Computed values

formula  symmetry  system  theory  calculated band gap Eg [eV]  experimental value
SnSi11  C2  -  HSE06@PBE  1.07  -
B2 HfIr  -  -  LAK  0.00  -
rutile titania  P4₂/mnm  (001) in-plane biaxial strain of +2.4%  GW (G₀W₀@PBE)  3.20  unstrained TiO2 (rutile, P42/mnm): band gap 3.01 eV
Ca₂SO  P4/mmm  same cell size and shape as Cd₂SO  r2SCAN meta-GGA  2.50  -
ordered Sn₀.₁₂₅Ge₀.₁₂₅Si₀.₇₅O₂  C2  (010) in-plane biaxial strain of -2%  PBE+D3(BJ)  4.00  -
LaIrGe3  I4mm  on the lattice of LaIrSi3  DFT-LDA  0.00  unstrained LaIrGe3 (I4mm): band gap 0 eV (a metal, no gap)
titanium orthosilicate  P4̄2₁m  same cell size and shape as GeSiO₄  GGA-PBE  1.70  -
Hf₃Ta₂S₆Se₄  P3m1  +2.4% equibiaxial strain in (0001), other strain components zero  r2SCAN meta-GGA  0.00  -
InGa2AlO6  R3  -1.5% biaxial strain in the (0001) plane, other dimensions held  WC  2.70  -
CuGaCr₄S₈  F4̄3m  uniaxial strain ∥ [111]: +1%  GGA-PBE  0.00  -
ordered Zr₀.₅Ti₀.₅O₂  I4̄m2  +3% strain along the [001] axis, no transverse cell relaxation  GGA-PBE  2.23  unstrained Zr0.5Ti0.5O2 (alloy, Pbcn): band gap 3.65 eV (diffuse reflectance at room temperature)
tin(IV) sulfide  I4̄2d  -  GW (G₀W₀@PBE)  2.95  SnS2 (P-3m1): band gap 2.31 eV
CdGa₂Bi₂  Cmmm  -  GGA-PBE  0.00  -
silicon dioxide  Fd3̄m  uniaxial strain ∥ [111]: +1.2%  HSE06@PBE  7.11  unstrained SiO2 (phase not stated): band gap 9.0 eV (indirect)
pyrite-type CdS₂  -  -  HSE06@PBE  2.07  -
InHgB₂C₂  P3̄m1  same cell size and shape as LiHgB₂C₂  r2SCAN+rVV10  0.00  -
ScGaN2  R-3m  -  GLLB-SC  3.19  -
Ga2PAs  R3m  R3m order with 25% unlike pairs  HSE06 hybrid DFT  1.66  Ga2PAs (alloy, F-43m): band gap 2.0 eV (300 K)
BaSrAl₇Ge  P4mm  (001) in-plane biaxial strain of +2%  GGA-PBE  0.00  -
Co₂GeWO₇  Cm  same cell size and shape as Co₂SnWO₇  PBE+U  1.99  -
InAl2GaAs3Sb  P1  -  HSE06 hybrid DFT  1.18  -
Hf₃Se₅Te  -  ultrathin sheet, uniaxial ε = +0.8% along the shortest lattice translation  HSE06@PBE  1.21  -
ordered W₀.₅Mo₀.₅SeTe  P3m1  -  LDA (VWN)  0.50  -
HfNb₃Si₄  Pmmm  P = 4 GPa  GGA-PBEsol  0.00  -